Calculated properties

With r²SCAN+rVV10, we obtain for the (01-11) face of trigonal Zn26SnTe27 [No. 156] a surface energy γ of 0.46 J/m². Calculations on hexagonal Sc3Ti2Pt3 [No. 193] with DFT (r2SCAN) yield a shear modulus of 39 GPa and a Young's modulus of 106 GPa. Calculations on rhombohedral PbLaMgTaO6 [No. 146] with DFT (r2SCAN) yield a mean atomic volume of 12.9 A^3/atom. With DFT (r2SCAN), we obtain for cubic LiCoH3 [No. 221] a maximum on-site magnetic moment of 0.89 Bohr magnetons, a μ0M of 0.35 T, an absolute DOS spin polarization at EF of 100 % and a magnetic energy difference ΔE = E_other − EFM (lowest-energy other order) of 24 meV per magnetic atom. Calculations on the (010) face of monoclinic MnFeSi2 [No. 4] with DFT (r2SCAN) yield a surface energy γ of 1.88 J/m². Calculations on tetragonal Mg3Hg(SO4)4 [No. 115] with r²SCAN+U, scaled to measurement yield a Mn²⁺ luminescence energy from r2SCAN+U of 2.64 eV. Calculations on cubic Cu3B7O12 [No. 219] (element: Cu, temperature: 600, vacancies: 4) with PET-MAD corrected by r²SCAN+U, by classical dynamics (remark: an upper limit) yield a log₁₀ D*(Cu) (value or upper bound, 600 K, 4% Cu vacancies, MD with a DFT-corrected MLIP) of -7.28 cm²/s and a log₁₀ σ_Cu (ionic, 600 K, 4% of Cu sites vacant, MD with DFT-corrected potential, value or upper limit) of -2.70 S/cm. With DFT (r2SCAN), we obtain for tetragonal RbTlCa2Re2O10 [No. 129] a density of 4.97 g/cm³, an energy relative to competing phases of 10 meV atom⁻¹ and a cohesive energy (E_coh) of 5.37 eV per atom. Calculations on rhombohedral GaAl3O6 [No. 148] with DFT (r2SCAN) yield a compression modulus of 251 GPa. With DFT (r2SCAN), we obtain for rhombohedral Mg2ScTaO6 [No. 146] a ΔHf of -3.29 eV per atom. Calculations on the (211) face of cubic TaW2Mo [No. 225] with DFT (r2SCAN) yield a work function Φ of 4.11 eV. With DFT (r2SCAN), we obtain for rhombohedral FeNi15Ga2Sb2 [No. 166] a ΔHf of -0.16 eV per atom. Calculations on Ca2BiBr [C2/c] with DFT (r2SCAN) yield a compression modulus of 27 GPa. Calculations on the (021) face of monoclinic CaYGaGeO6 [No. 6] with DFT (r2SCAN) yield a surface energy γ of 1.39 J/m². Calculations on rhombohedral Na2Pb2TeSe2 [No. 166] with an optimally tuned hybrid (PBE-based) yield a tuned short-range Fock exchange fraction α of 24.4 % and a spread of the WF selected for tuning of 5.49 Å². With DFT (r2SCAN), we obtain for rhombohedral Hf5Hg3N3 [No. 160] a magnetic moment of 0.00 μ_B/atom. Calculations on cubic TlMg12Zn3Se16 [No. 217] with DFT (r2SCAN) yield a mean atomic volume of 26.1 A^3/atom. Calculations on the (102) surface of CaPdAlSi2 [I-4m2] with DFT (r2SCAN) yield a surface energy γ of 1.16 J/m². With r²SCAN+rVV10, we obtain for trigonal Sn(SO4)(SeO4) [No. 147] an electron DOS mass of 0.70 m_0, a hole density-of-states effective mass of 19.33 m_0, a smallest splitting between the lowest and next conduction bands near the conduction band minimum of 0.50 eV, an electron effective mass in the lightest direction of 0.59 m_0, a largest principal value of the conduction-band effective mass tensor of 1.24 m_0 and an energy separation between the CBM and the opposite-spin conduction band edge of 0.00 eV. With DFT (r2SCAN), we obtain for tetragonal Co4NbTe4 [No. 87] a ⟨γ⟩_Wulff of 0.25 J/m², an area fraction of the dominant facet family in the Wulff shape of 88 %, a flatness of the equilibrium crystal habit of 1, a particle elongation (Gibbs–Wulff construction) of 3.99, an equilibrium crystal shape (ECS) sphericity Ψ of 0.70 and a formation energy at a particle size of 5 nm of -0.100 eV per atom. Calculations on the (21-31) face of rhombohedral Ca3IrO6 [No. 148] with DFT (r2SCAN) (remark: may be polar) yield a surface energy γ of 1.22 J/m². With HSEsol, we obtain for tetragonal Cu16Hg8ThSi7Te32 [No. 111] a calculated band gap Eg of 0.85 eV. With r²SCANh, we obtain for monoclinic Ag15Au2Ir15S32 [No. 12] a mean atomic volume of 19.7 A^3/atom. Calculations on rhombohedral Ra2CeOsO6 [No. 166] with DFT (r2SCAN) (remark: the magnetic order is undecided) yield a maximum on-site magnetic moment of 0.91 Bohr magnetons and a μ0M of 0.00 T. Calculations on the (01-13) face of trigonal Ba3Cu4P2 [No. 164] with r²SCAN+rVV10 yield a work function Φ of 2.73 eV. With PBE0, we obtain for monoclinic Sc5Ir2O12 [No. 12] a calculated direct gap Eg^dir of 1.49 eV and a density of 6.22 g/cm³. Measurements on Cu2WO4 (P1) find a volume of 12.58 Å³/atom (diffraction). Calculations on orthorhombic Cu2WO4 [No. 36] with r²SCAN+U yield a mean atomic volume of 13.1 A^3/atom. Calculations on an As-on-Se substitution in monoclinic Mg3In4Se9 [No. 5] with r²SCAN+rVV10, against HSE06's band edges yield a donor CTL below the CB minimum of 1.31 eV, an acceptor ionization energy ΔEA from the valence band edge of 1.31 eV, a deepest defect level measured from the nearest band edge of 0.88 eV, an acceptor-related photoluminescence band maximum ħω_max of 0.86 eV and a classical capture barrier of 0.40 eV. With DFT (r2SCAN), we obtain for hexagonal Hf2N2Te [No. 194] a mean atomic volume of 16.3 A^3/atom. With r²SCAN+rVV10, we obtain for the (10-14) face of rhombohedral BaSrTe2 [No. 166] an ionization energy (IE) calculated with a semilocal XC functional of 4.63 eV and a semilocal electron affinity χ = E_vac − EC of 2.69 eV. With HSEsol, we obtain for zincospiroffite (Zn2Te3O8) a calculated direct gap Eg^dir of 4.80 eV, a density of 5.70 g/cm³ and an energy relative to competing phases of -17 meV atom⁻¹. Calculations on the (110) face of cubic Ca3Pd4Pb13 [No. 223] (slab: large) with RPBE yield a DFT-RPBE adsorption energy E_ads of H of 0.20 eV, a CO adsorption energy using the revised PBE functional of Hammer, Hansen and Nørskov of -0.59 eV and a RPBE adsorption energy of H relative to that of CO of 0.79 eV.